First-principles data

| formula | symmetry | system | observed | method | remark | maximum zone-center phonon frequency (no LO-TO splitting) [1/cm] |
|---|---|---|---|---|---|---|
| PbTiTeO6 | P312, trigonal | - | - | SevenNet-0 (machine-learned potential) | without LO-TO splitting | 617 |
| stannite-type Cu2ZnGeS4 | - | under uniaxial strain of +0.8% in the [001] direction | - | HISS | without LO-TO splitting | 407 |
| AuPS2 | Cm, monoclinic | - | - | DFT (LDA) | without LO-TO splitting | 632 |
| Mg4RhNi | I422, tetragonal | - | - | hybrid DFT (HSE06) | without LO-TO splitting | 309 |
| CaCrMnP2 | I-4m2, tetragonal | biaxially strained by +1.5% in the (100) plane | - | PET-OMat-S (machine-learned potential) | without LO-TO splitting | 390 |
| Sr2CdI6 | P-31m, trigonal | under 4.5 GPa pressure | - | r²SCAN+D3(BJ) | without LO-TO splitting | 172 |
| L10 VIr | P4/mmm, tetragonal | biaxially strained by +1% in the (100) plane | - | DFT (r2SCAN) | without LO-TO splitting | 234 |
| KIBr2 | R-3m | - | - | hybrid DFT (HSE06) | without LO-TO splitting | 167 |
| YScF6 | Fm-3m, cubic | - | - | DFT (LDA) | without LO-TO splitting | 637 |
| CaCu4As2 | R-3m, rhombohedral | - | - | DFT-PBEsol | without LO-TO splitting | 220 |
| SrGeSO6 | P312, trigonal | - | - | DFT (r2SCAN) | without LO-TO splitting | 804 |
| MoP | P-6m2 | -2% biaxial strain in the (11-20) plane | unstrained MoP (P-6m2): highest zone-centre phonon 409 cm⁻¹ (single crystal, Raman at room temperature) | DFT (r2SCAN) | without LO-TO splitting | 429 |
| chalcopyrite CuBS2 | - | biaxially strained by +1% in the (110) plane | - | DFT-PBEsol | without LO-TO splitting | 652 |
| CsVS3 | C2221 | - | - | DFT-PBEsol | without LO-TO splitting | 477 |
| Na2MgSiTe4 | I-42m, tetragonal | - | - | DFT-PBEsol | without LO-TO splitting | 342 |
| SrPdH6 | R-3m, rhombohedral | under uniaxial strain of -0.75% in the [0001] direction | - | DFT (r2SCAN) | without LO-TO splitting | 2036 |
| NaLiZnTe2 | P3m1, trigonal | - | - | DFT (r2SCAN) | without LO-TO splitting | 344 |
| CdZn3Te4 | Pm, monoclinic | - | - | DFT (r2SCAN) | without LO-TO splitting | 182 |
| V2TiSiC4 | P3m1, trigonal | under uniaxial strain of +2.25% in the [0001] direction | - | DFT-PBEsol | without LO-TO splitting | 728 |
| CaAuF5 | P-1, triclinic | biaxially strained by -1% in the (001) plane | - | DFT-PBEsol | without LO-TO splitting | 596 |
| CdRhNiIn | F-43m, cubic | - | - | MACE-MPA-0 (machine-learned potential) | without LO-TO splitting | 167 |
| AgCuAsO4 | I-4, tetragonal | - | - | DFT (r2SCAN) | without LO-TO splitting | 790 |
| Ba2LiAuAs2 | P-6m2, hexagonal | - | - | DFT-PBEsol | without LO-TO splitting | 350 |
| In3Al2P3As2 | R3m, rhombohedral | - | - | DFT (r2SCAN) | without LO-TO splitting | 438 |
| In5GaSe3S3 | P3m1 | +0.75% biaxial strain in the (0001) plane | - | HSE06+D3(BJ) | without LO-TO splitting | 293 |
| Pt2SSe2Te | P3m1, trigonal | - | - | rVV10 | without LO-TO splitting | 279 |
| SnC | R3m, rhombohedral | - | - | DFT-PBEsol | without LO-TO splitting | 652 |
| LaAlSeS | Pm, monoclinic | biaxially strained by +0.8% in the (001) plane | - | DFT (r2SCAN) | without LO-TO splitting | 325 |
| FeGeN2 | P63/mmc, hexagonal | - | - | hybrid DFT (HSE06) | without LO-TO splitting | 782 |
| ScZrAl | P4/nmm | - | - | SevenNet-l3i5 (machine-learned potential) | without LO-TO splitting | 294 |
| HfCuIn | P63mc, hexagonal | - | - | DFT (r2SCAN) | without LO-TO splitting | 213 |
| Ag2Al | Cmmm, orthorhombic | - | - | DFT (LDA) | without LO-TO splitting | 250 |